DFT results

GeSSe, sheet, +2.4% uniaxial strain in its plane, at right angles to a shortest lattice vector, other dimensions held by r2SCAN meta-GGA (remark: doubtful) -> conduction band minimum below the vacuum level 5.7 eV
SrTiO3 [Amm2] by DFT (PBEsol) -> calculated electronic band gap 1.9 eV; vs experiment: SrTiO3 (perovskite, Pm-3m): band gap = 3.3 eV
Fe6PtNi [P4/mmm], -0.75% biaxial strain in the (110) plane by DFT (PBEsol) -> calculated electronic band gap 0.0 eV
Ti3MoSi4 [Pmmm], -1.5% biaxial strain in the (010) plane by PET-OMat-S (machine-learned potential) (remark: without LO-TO splitting) -> ω_max(Γ) 429 cm-1
PdCo4 [I4/mmm] by MACE-MPA-0 (machine-learned potential) -> heat of formation 0.0 eV per atom
2H-Au by RPBE (remark: without LO-TO splitting) -> ω_max(Γ) 121 cm-1
Ga2Al4As3Sb3 [Cm], +1.5% biaxial strain in the (100) plane, other dimensions held by PET-OMAD-S (machine-learned potential) -> strain energy Es 4.406 meV per atom, direction-averaged in-plane stress σip (positive for tension) 1.777 GPa
Zn2ScAl3O8 [Cm] by MACE-MPA-0 (machine-learned potential) -> heat of formation -2.6 eV per atom
BiIn2GaS6 [R3] by SevenNet-0 (machine-learned potential) -> bulk elastic modulus 67 GPa
BiSbI6, sheet, -0.8% biaxial strain in its plane by HSE06 hybrid DFT -> calculated electronic band gap 2.9 eV
monoclinic ZrO2 by SevenNet-l3i5 (machine-learned potential) -> average volume per atom 12 Å³ per atom; vs experiment: volume = 11.74 Å³/atom (diffraction)
Al2B2N3P [P-6m2] by PET-MAD-S 1.6 (machine-learned potential) (remark: doubtful: it includes the strain energy of another functional's geometry) -> heat of formation -0.4 eV per atom
CdHgZn3S5 [R3m], -2.25% biaxial strain in the (11-20) plane, other dimensions held by DFT-LDA -> me* 0.12 m_e
ThAu [Cmcm], on the lattice of ThRh by r2SCAN meta-GGA -> DOS within ~0.2 eV of EF 0.824 states/eV per atom, average Fermi velocity 4.430 10⁵ m/s, G_VRH 21.20 GPa, E_Hill 60.57 GPa, VRH Poisson's ratio 0.428, polycrystalline longitudinal elastic wave velocity vl 3.318 km/s
TaAs2 [C2/m] by DFT (PBEsol) -> unit-cell edge length a 9.345 angstrom, cell parameter along the b axis 3.373 angstrom, lattice parameter c 7.755 angstrom, ρ 10.35 g/cm³, mean distance to the closest neighbouring atom 2.595 angstrom, β (conventional cell) 119.7 °; vs experiment: a = 9.35, b = 3.388, c = 7.76 Å (on the paper's own axes), density = 10.34 g/cm³ (NbAs2 type, X-ray density, X-ray diffraction)
Co3Ru3Ni2 [Pmm2] by LAK -> DOS within ~0.2 eV of EF 0.918 states/eV per atom, spin polarization P close to the Fermi level -7.04 %, maximum atom-resolved spin moment 1.982 Bohr magnetons
NbCo2 [Fd-3m] by DFT (PBEsol) -> unit-cell edge length a 6.636 angstrom, ρ 9.581 g/cm³, mean distance to the closest neighbouring atom 2.481 angstrom, minimum distance from Co to its nearest neighbors 2.346 angstrom, distance from cobalt to the furthest atom in its first coordination sphere 2.346 angstrom; vs experiment: a = 6.75 Å (MgCu2 type (C15))
Cu2CdSiSe4 [I-4] by DFT (PBEsol) -> me* 0.06 m_e
In2Ga2SeTe3 [Fmm2], -2.25% biaxial strain in the (001) plane by DFT-LDA -> strain energy Es 7.553 meV per atom, direction-averaged in-plane stress σip (positive for tension) -2.013 GPa
SnPb3S4 [Pm-3m] by DFT-LDA -> heat of formation -0.6 eV per atom
monoclinic Ag2Te, +4.5% shear strain between [010] and [100] by r2SCAN+D3(BJ) (remark: doubtful) -> DOS within ~0.4 eV of EF 0.041 states/eV per atom
ordered Na0.6Li0.4Cl [C2/m] by WC -> me* 0.42 m_e
NbSiC2 [P3m1], +1.6% biaxial strain in the (0001) plane, other dimensions held by DFT (PBE) -> DOS within ~0.4 eV of EF 0.359 states/eV per atom, strain energy Es 8.367 meV per atom, direction-averaged in-plane stress σip (positive for tension) 6.722 GPa
SnSi3C4 [P3m1], +3% biaxial strain in the (0001) plane by DFT (PBE) -> average volume per atom 13 Å³ per atom
ordered Hf0.5Zr0.5O2 [Pmmn], +4.5% shear strain between [100] and [001] by PET-MAD-S 1.6 (machine-learned potential) -> strain energy Es 1.621 meV per atom, shear stress σs 0.975 GPa
Nb3AlC2 [P63/mmc] by optB88-vdW (remark: doubtful: it includes the strain energy of another functional's geometry) -> heat of formation -0.6 eV per atom
SrCaC2O6 [Pmc21] by DFT (PBE) -> me* 1.11 m_e
PtNi3GeSi3 [Pm], +3% uniaxial strain along [100], other dimensions held by DFT (PBEsol) -> calculated electronic band gap 0.0 eV
ZnP4 [P21/c], on the lattice of CdP4 by HSE06 hybrid DFT -> calculated minimum vertical band gap 1.502 eV
CsCdF2I [Pmmm], -0.5% biaxial strain in the (001) plane by DFT (PBE) -> calculated electronic band gap 2.2 eV
Ti4GaAlC2 [P-6m2] by SevenNet-0 (machine-learned potential) -> average volume per atom 14 Å³ per atom
TaTiSi2 [Cmmm] by DFT (PBE) -> ρ 7.708 g/cm³, mean distance to the closest neighbouring atom 2.579 angstrom, unit-cell edge length a 3.572 angstrom, cell parameter along the b axis 4.561 angstrom, lattice parameter c 7.536 angstrom, average nearest-neighbor distance at the 12-coordinate Ta site 2.839 angstrom